First-principles data

Q: What does HSE06 give for MgGeP2 in I-42d?
A: The calculated largest energy gap near the Fermi level is 2.125 eV and the calculated electronic gap between occupied and empty levels is 2.125 eV.
Measurements on MgGeP2 (sphalerite, F-43m) find a band gap of 2.0 eV.

Task: estimate the MACE-MPA-0 (machine-learned potential) result for LiNbWO6 in P-421m.
Answer: volume per atom 12 Å3/atom
In experiments on LiNbWO6 (P-421m), the volume is 11.29 Å³/atom (diffraction).

Task: estimate the r2SCAN result for the neutral point defect Sc_Cr in cubic ScWCr4 in F-43m (pure-element reservoirs, 24-atom supercell) (remark: doubtful).
Answer: formation enthalpy 1.7 eV

Q: What does HSE06 give for a (100) slab of tetragonal In3Al2AsSb4 in I-4m2 (8.9-Å-thick slab)?
A: The valence band maximum below the vacuum level is 4.9 eV.

Q: What does MS-B86bl give for a (010) slab of orthorhombic Pd2In in Pnma (6.3-Å-thick slab)?
A: The electron work function is 4.4 eV.

Task: estimate the SCAN result for the point defect P_N in pyrite-type GeN2 in Pa-3 (1/16 substitution) (remark: doubtful: it includes the strain energy of another functional's geometry).
Answer: substitutional energy 2.3 eV

Task: estimate the HSE06 result for the point defect As_Al (12-fold site) in hexagonal Mn3Al10 in P63/mmc (1/20 substitution).
Answer: DOS within ~0.4 eV of E_F 0.340 states/eV per atom, degree of spin polarisation around E_F -0.92 %, total spin moment m_s of the cell 19.37 μ_B and maximum atom-resolved spin moment 3.608 μ_B

Q: What does r2SCAN give for the point defect Nb_Ta (site 1 of 3) in a sheet of Ta5S8 (1/10 substitution)?
A: The unit-cell edge length a is 3.274 Å, the unit-cell edge length b is 5.775 Å, the thickness d from the bottommost to the topmost atom is 9.574 Å, the average nearest-neighbor distance at the 6-coordinate dopant site is 2.501 Å and the relative change in area per atom is 0.128 %.

Q: What does LDA give for the neutral point defect V_As in hexagonal RbPbAs in P63mc (periodic cell with 24 atoms)?
A: The calculated electronic gap between occupied and empty levels is 0.000 eV.

Q: What does PBEsol give for hexagonal Ti4InSnC2 in P-6m2?
A: The DOS within ~0.4 eV of E_F is 0.419 states/eV per atom.

Q: What does HSE06 give for the neutral point defect V_Ag (site 1 of 2) in orthorhombic PdAg3 in Pmmn (32-atom simulation cell, Pd-rich chemical potentials) (remark: doubtful: it includes the strain energy of another functional's geometry)?
A: The formation enthalpy is 0.9 eV.

Task: estimate the HSE06 result for Ca substituting for Zn in Cu2ZnGeTe4 in I-4 (1 in 4).
Answer: substitutional energy -1.1 eV